First-principles data

| crystal | space group | system | theory | result | measured |
|---|---|---|---|---|---|
| stannite copper zinc tin selenide | - | Si_Sn, 1 in 4 | r²SCAN | a 5.649 angstrom; unit-cell edge length c 11.34 angstrom; ⟨d⟩ from the doped site to its 4 NNs 2.333 angstrom; volume change per atom -2.201 % | - |
| Ag3AsS4 | Pmn21 | - | r²SCAN | a 7.815 angstrom; lattice parameter b 6.972 angstrom; unit-cell edge length c 6.619 angstrom | a = 7.801, b = 6.973, c = 6.567 Å (diffraction, on the paper's own axes) |